1. rhombohedral Cd$_3$HgSe$_4$ in R3m, in the unit cell of Cd$_3$HgS$_4$: HSE06 hybrid DFT calculated E$_g$ 1.2 eV
2. triclinic TiSeSN$_3$Cl$_2$ in P-1: r2SCANh (remark: doubtful) calculated E$_g$ 0.2 eV
3. anti-K2NiF4-type K$_4$OBr$_2$: vdW-DF-cx calculated E$_g$ 1.1 eV
4. RbAu2As in Cmcm, on the lattice of CsAu2As: HSE06 hybrid DFT calculated E$_g$ 1.6 eV
5. monoclinic Co$_4$NiPt$_3$ in Cm, in the unit cell of Co$_4$PdPt$_3$: r2SCAN meta-GGA calculated E$_g$ 0.0 eV
6. monoclinic Ga$_3$S$_4$ in C2/m: HSE06 hybrid DFT calculated E$_g$ 0.0 eV
7. cubic MgZn$_3$Se$_4$ in P-43m: HISS calculated E$_g$ 3.1 eV
8. trigonal BaYCu$_2$Ga$_2$ in P-3m1, -2.4% strain applied along the [1-100] axis: GGA-PBEsol calculated E$_g$ 0.0 eV
9. orthorhombic V$_3$TeSe in Cmcm: OFR2 calculated E$_g$ 0.0 eV
10. tetragonal LaCdIn$_2$Al$_4$ in P4/mmm, +3% strain along [110], no Poisson relaxation: r2SCAN meta-GGA calculated E$_g$ 0.0 eV
11. monoclinic selenium (Se) in C2/c: HSE06+D3(BJ) calculated E$_g$ 1.2 eV; vs lab value: Se (hexagonal, P3121): band gap = 1.74 eV (300 K, direct)
12. orthorhombic Hf$_3$GeN in Cmcm: GGA-PBEsol calculated E$_g$ 0.0 eV
13. orthorhombic NiTe$_5$ in Cmmm: r2SCAN meta-GGA calculated E$_g$ 0.0 eV
14. hexagonal KSnAs in P6$_3$mc, +1% (10-10) biaxial strain: GW (G0W0@PBEsol) calculated E$_g$ 0.5 eV; vs lab value: unstrained KSnAs (P63mc): optical gap = 0.65 eV (from a Tauc plot for an indirect gap, at an unstated temperature, by diffuse reflectance)
15. monoclinic Sn$_9$Ge$_3$Si$_8$ in C2: GGA-PBEsol calculated E$_g$ 0.0 eV
16. orthorhombic YPdMn in Pmma: WC (remark: not the ground state; doubtful) calculated E$_g$ 0.0 eV
17. orthorhombic AuSbTe$_2$ in Cmmm: vdW-DF3-opt1 calculated E$_g$ 0.0 eV
18. tetragonal TaNi$_2$Si$_2$ in I4/mmm: GGA-PBEsol calculated E$_g$ 0.0 eV
19. monoclinic Pt$_3$Cu$_7$ in Cm: r2SCAN meta-GGA calculated E$_g$ 0.0 eV
20. hexagonal LuHI$_2$ in P6$_3$/mmc, +1.6% strain applied along the [11-20] axis: HSE06+D3 calculated E$_g$ 3.8 eV
21. trigonal ruthenium(III) iodide (RuI$_3$) in P-31m: HSE06 hybrid DFT (remark: doubtful) calculated E$_g$ 0.5 eV
22. orthorhombic nitrogen (N) in Cmcm, under 4.5 GPa: QSGW calculated E$_g$ 13.1 eV; vs lab value: N2 (Pa-3): optical gap = 8.5 eV (film, 6 K, VUV absorption)
23. BaLa5Se8 in I-4: HSE06 hybrid DFT calculated E$_g$ 0.0 eV
24. β-lithium orthotantalate in C2/c, under 10 GPa: HSE06 hybrid DFT calculated E$_g$ 6.1 eV; vs lab value: Li3TaO4 (C2/c) at ambient pressure: smallest direct gap = 4.85 eV (diffuse reflectance)